Calculated properties

compound; space group; method; calculated band gap [eV]; measured
Ge3Si; P3m1; hybrid DFT (HSE06); 0.66; -
marcasite-type FeP₂; Pnnm, no. 58; hybrid DFT (HSE06); 1.57; band gap = 0.37 eV
tetragonal BaPb₄O₅; P4/n, no. 85; hybrid DFT (HSE06); 2.82; -
monoclinic TlTe₂O₆; C2/m, no. 12; DFT (r2SCAN); 1.71; -
Ba6N2Se3; R-3c; hybrid DFT (HSE06); 2.58; -
monoclinic ordered HfSe₁.₅S₁.₅; Pm, no. 6; HSE06+D3; 1.08; -
monoclinic K₂SiS₄; C2/m, no. 12; DFT (r2SCAN); 2.71; -
trigonal VBO₄; P3₁21, no. 152; hybrid DFT (HSE06); 4.59; -